Simulation summary

An ultrathin sheet of Pd3SeS5 was studied in DFT-PBEsol (remark: doubtful), where its ionisation energy equals 6.3 eV. Within DFT-HSE06, an ultrathin sheet of GeBiInTe4 (R3m) (2 ML) (remark: doubtful) is found to have an ionisation energy of 5.1 eV. Within DFT-r2SCAN, rock-salt ScN(001) surface (11.2 Å thick) is found to have an ionisation energy of 3.7 eV. Within DFT-PBEsol, MgCdZn3S5(11-20) surface (R3m) (3.9 Å thick) is found to have an ionisation energy of 6.3 eV. antifluorite Na2S(111) surface (11.3 Å thick) was studied in HSE03, where its ionisation energy equals 4.6 eV. Within DFT-PBEsol, the (110) surface of BN (F-43m) (8.9 Å film) is found to have an ionisation energy of 6.7 eV. Within DFT (LDA), a sheet of Hf2TiSnS8 (Cm) (2 layers) (remark: doubtful) is found to have an ionisation energy of 6.3 eV. Experimentally, the (110) surface of ZnSe (F-43m) has an ionisation energy of 6.82 eV ((110) face, photothreshold). zinc-blende ZnSe(110) surface (6.0 Å thick) was studied in DFT-PBE, where its ionisation energy equals 5.6 eV. An ultrathin sheet of WMoO4 (Cm) (5 ML) was studied in r²SCAN+D3(BJ), where its ionisation energy equals 6.4 eV. Ge2STe(010) surface (Cm) (12.1 Å thick) was studied in DFT-PBE, where its ionisation energy equals 5.0 eV. Within r²SCAN+D3(BJ), an ultrathin sheet of MgSn3O4 (I4mm) (2 ML) (remark: doubtful) is found to have an ionisation energy of 5.5 eV. Within DFT-PBE, HfZrO4(110) surface (I4_1/a) (7.2 Å thick) is found to have an ionisation energy of 5.9 eV. Within RPBE, ScGa2Al3N6(010) surface (C2/m) (13.4 Å thick) is found to have an ionisation energy of 4.7 eV. Within DFT-PBEsol, HgCdSTe(11-20) surface (R3m) (8.7 Å thick) is found to have an ionisation energy of 5.4 eV. Within MS2, a sheet of HfSeTe (P3m1) (1 layer) is found to have an ionisation energy of 4.8 eV. As measured, the (001) surface of TiO2 (P42/mnm) has an ionisation energy of 7.36 eV (single crystal, (001) face, photoelectron spectroscopy). The (001) face of rutile (TiO2) (5.9 Å thick) was studied in DFT-HSE06, where its ionisation energy equals 7.9 eV. A sheet of InS (P63/mmc) (4 layers) was studied in PBE0@PBE, where its ionisation energy equals 6.7 eV. HfSnO4(010) surface (P2_1/m) (3.5 Å thick) was studied in DFT-PBEsol, where its ionisation energy equals 7.8 eV. Within PBE+D3, an ultrathin sheet of SnGeSe4 (P2/m) (2 ML) is found to have an ionisation energy of 5.7 eV. Within PBE+D3, LaSbO4(001) surface (Pbcn) (7.7 Å thick) is found to have an ionisation energy of 6.2 eV. A neutral sulfur-on-gallium antisite in a sheet of GaS (36 atoms per supercell) was studied in DFT-HSE06 (remark: doubtful), where its ionisation energy equals 6.5 eV. Experiment gives Bi2O2Se (I4/mmm) an ionisation energy of 5.1 eV (n-type, valence band level). Bi2O2Se(101) surface (I4/mmm) (3.7 Å thick) was studied in DFT-PBEsol, where its ionisation energy equals 5.1 eV. Within HSE06@PBE, the (11-20) surface of CuPt-ordered GaAlAs2 (R3m) (4.0 Å film) is found to have an ionisation energy of 5.8 eV. Within HSE06@PBE, an ultrathin sheet of HfSSe (C2/m) (3 ML) is found to have an ionisation energy of 6.2 eV.